Simulation summary

At the B3LYP level, ScAu (space group Pm-3m) shows a formation energy of -0.90 eV/atom. Experimentally, it has a formation enthalpy of -152 kJ/mol, or -0.789 eV/atom.